DFT results

crystal, space group, theory, energy of formation [eV per atom], measured
Ca11AlP9, Iba2, r2SCAN, -1.3, -
hexagonal Sc₂Rh₃Si, P6₃/mmc, r2SCAN, -1.0, -
tetragonal Zr₄ZnAs, P4/mcc, r2SCAN, -0.6, -
trigonal FeZrSbO₆, P312, r²SCAN+U, -2.4, -
monoclinic V₂Pd₈Pt, C2/m, r2SCAN, -0.2, -
monoclinic CrTa₂O₅N, Pc, r²SCAN+U, -2.6, -
monoclinic Mg₂Ag₇Sn₂, C2/m, r2SCAN, 0.0, -
monoclinic CsNaTl₂I₄, P2/m, r²SCAN+rVV10, -1.1, -
cubic K₂TaCl₆, Fm3̄m, r²SCAN+rVV10, -2.0, "formation enthalpy = -1684 kJ/mol, or -1.939 eV/atom (powder, 298.15 K, National Bureau of Standards evaluation of thermochemical measurements)"
orthorhombic La₂Mg₄CoCu, Amm2, r2SCAN, -0.1, -
monoclinic Ag₆Si₂O₇, P2₁, r2SCAN, -1.3, -
monoclinic MnAu₂Zn₂, C2/m, r2SCAN, -0.2, -